DFT results

PET-OMAD-S (machine-learned potential) run on monoclinic ordered In0.6Ga0.2Al0.2Sb (Pm) finished: V/N = 32.2 Å3/atom
PBEsol run on orthorhombic AlGaInSb3 (Imm2) finished: V/N = 30.8 Å3/atom
MACE-MPA-0 (machine-learned potential) run on GeSn2N4 (P21/m) finished: V/N = 15.5 Å3/atom
MACE-MPA-0 (machine-learned potential) run on BaCdOSe (Pm) finished: V/N = 25.3 Å3/atom
PBEsol run on ZnSnSb2 (I-42d) finished: V/N = 30.8 Å3/atom
LDA run on monoclinic GeHf3N8Sn4 (Pm) finished: V/N = 15.5 Å3/atom
PET-MAD-S 1.6 (machine-learned potential) run on orthorhombic C2Hf3N6Nb5 (Amm2) finished: V/N = 11.3 Å3/atom
rSCAN run on galena (lead sulfide) (Fm-3m) finished: V/N = 26.4 Å3/atom; vs lab value: volume = 25.91 Å³/atom (150 K, diffraction)
PBEsol run on orthorhombic ordered Mg0.5Cd0.5S0.25Se0.25Te0.5 (Pmm2) finished: V/N = 29.3 Å3/atom
PBE+D3(BJ) run on monoclinic AgBr4Sb (P2/m) finished: V/N = 30.1 Å3/atom
MACE-MPA-0 (machine-learned potential) run on InGaO3 (R3m) finished: V/N = 12.0 Å3/atom; vs lab value: InGaO3 (P63/mmc): volume = 11.42 Å³/atom (diffraction)
PET-OMat-S (machine-learned potential) run on 2H-zinc selenide finished: V/N = 23.6 Å3/atom; vs lab value: volume = 22.39 Å³/atom (diffraction)
MACE-MPA-0 (machine-learned potential) run on monoclinic Co2CuNi3 (Cm) finished: V/N = 11.1 Å3/atom
PET-MAD-S 1.6 (machine-learned potential) run on orthorhombic Si2Sn (Imm2) finished: V/N = 24.7 Å3/atom
PET-OMat-S (machine-learned potential) run on orthorhombic ordered NiGe0.5Si0.5 (Pmn21) finished: V/N = 12.9 Å3/atom
PET-OMAD-S (machine-learned potential) run on L12 Ir3Nb finished: V/N = 14.6 Å3/atom; vs lab value: volume = 14.75 Å³/atom (diffraction)
PBEsol run on orthorhombic B8FeReTh2 (Amm2) finished: V/N = 10.6 Å3/atom
revPBE run on monoclinic BaO6SbSrV (Pm) finished: V/N = 18.0 Å3/atom
LDA run on monoclinic InP3O9 (indium metaphosphate) (Cc) finished: V/N = 12.8 Å3/atom; vs lab value: volume = 13.12 Å³/atom (diffraction)
PBE run on tetragonal AsNa3Se4 (P-421c) finished: V/N = 25.8 Å3/atom
PBEsol run on tetragonal CMoTi (I-4m2) finished: V/N = 12.6 Å3/atom
PBEsol run on Al2B2As3Sb (P1) finished: V/N = 19.1 Å3/atom
SevenNet-0+D3(BJ) (machine-learned potential) run on monoclinic MoS6W2 (Cm) finished: V/N = 17.3 Å3/atom
LDA run on tetragonal Br2Cl4CsRbSn (I-4m2) finished: V/N = 28.7 Å3/atom
r²SCAN run on Mg2SnZnO4 (P4/mmm) finished: V/N = 11.6 Å3/atom
PBEsol run on monoclinic ordered K0.5Na2.5SbO4 (P2) finished: V/N = 13.0 Å3/atom
optB88-vdW run on 3R-niobium disulfide (R3m) finished: V/N = 19.6 Å3/atom
PBE run on antiperovskite Ca3SnO (Pm-3m) finished: V/N = 22.8 Å3/atom; vs lab value: volume = 22.59 Å³/atom (diffraction)
SevenNet-0 (machine-learned potential) run on monoclinic Rh3Te4 (C2/m) finished: V/N = 22.5 Å3/atom
r²SCAN run on orthorhombic Pt3Ta (Pmmn) finished: V/N = 15.6 Å3/atom; vs lab value: volume = 15.39 Å³/atom (diffraction)
PBEsol run on rock-salt magnesium oxide finished: V/N = 9.5 Å3/atom; vs lab value: volume = 9.34 Å³/atom (300 K, diffraction)
PBE run on CeFeCoGe2 (I-4m2) finished: V/N = 16.7 Å3/atom